* SnSb$_{2}$Te$_{3}$ (#164): r2SCAN+rVV10 calculated band gap 0.0 eV
* SrPdIn3 (Pnma): r2SCAN bulk elastic modulus 58 GPa
* CrGe (#198), (100) slab: r2SCAN surface energy per unit area 1.1 J m⁻²
* CrSCl (#59): r2SCAN+rVV10 bulk elastic modulus 37 GPa
* KMnPO$_{4}$ (#2): r2SCAN+U max. atomic moment 4.12 μ_B, saturation magnetization 0.00 T, energy change from FM to the most stable non-FM ordering -4 meV per magnetic atom
* Ca$_{2}$H$_{3}$I (#164): r2SCAN+rVV10 shear modulus G 29 GPa, modulus of elasticity 71 GPa
* NaMgH$_{3}$ (#221): r2SCAN E$_{form}$ -0.3 eV/atom [measured: NaMgH3 (Pnma): formation enthalpy -145 kJ/mol (from hydrogen's equilibrium pressures)]
* CON$_{6}$ (#62), (010) slab: r2SCAN+rVV10 surface energy per unit area 0.1 J m⁻²
* ordered Zr$_{0.5}$Ti$_{0.5}$Si (#26): r2SCAN E$_{form}$ -0.8 eV/atom
* Gd$_{2}$Rh$_{2}$Hg (#127): r2SCAN+rVV10 density 11.49 g/cm³, energy above the lowest-energy combination of other phases 6 meV per atom, cohesion energy 4.88 eV/atom, N(E$_{F}$) 0.60 per eV per atom
* ordered In$_{0.75}$Al$_{0.25}$P (#215): AFQMC on cohesion (with the RPA's size correction) AFQMC cohesive energy 3.605 eV/atom, proportion of the cohesion energy arising from correlation effects 45 %
* NaBiSe$_{2}$ (#166): AFQMC on cohesion (against r2SCAN+rVV10) cohesive energy correction ΔE$_{coh}$ from AFQMC -0.09 eV/atom
* TmGaAl (#189), no spin: r2SCAN (remark: 4f levels left out) calculated band gap 0.0 eV
* K2CaBr4 (Pbam): HSE06 calculated direct gap E$_{g}$^dir 5.54 eV
* Co$_{2}$Mn$_{3}$O$_{8}$ (#31), transition: Curie: r2SCAN+U fit to orders, Monte Carlo T$_{C}$ (energy-mapping method) 155 K
* Ru$_{5}$ZnSi$_{4}$ (#123): r2SCAN E$_{form}$ -0.6 eV/atom
* ordered Ga$_{0.75}$Al$_{0.25}$Se (#186): r2SCAN+rVV10 shear modulus G 19 GPa, modulus of elasticity 48 GPa
* CaBeSbH (P3m1): r2SCAN calculated band gap 1.6 eV
* CaMo$_{2}$O$_{4}$ (#227): r2SCANh E$_{g}$ (r2SCANh) 2.77 eV, minimum direct gap minus fundamental gap from r2SCANh 0.04 eV
* ScAl$_{2}$CON (#166): AFQMC on the volume (with the RPA's size correction) AFQMC bulk modulus 188 GPa, V$_{AFQMC}$ 11.18 Å³/atom, volume correction ΔV/V from AFQMC 0.5 %
* AgHg$_{2}$BSe$_{4}$ (#82): r2SCAN+rVV10 atomic volume 24 Å³/atom
* BaTiN₂ (P4/nmm, No. 129): r2SCAN total magnetic moment per atom 0.0 μ_B/atom
* PtCu$_{3}$ (#221): r2SCAN total magnetic moment per atom 0.0 μ_B/atom
* Fe$_{2}$Ni (#63): r2SCAN max. atomic moment 3.05 μ_B, saturation magnetization 2.20 T, abs((N_↑ − N_↓)/(N_↑ + N_↓)) at E$_{F}$ 34 %, energy change from FM to the most stable non-FM ordering 97 meV per magnetic atom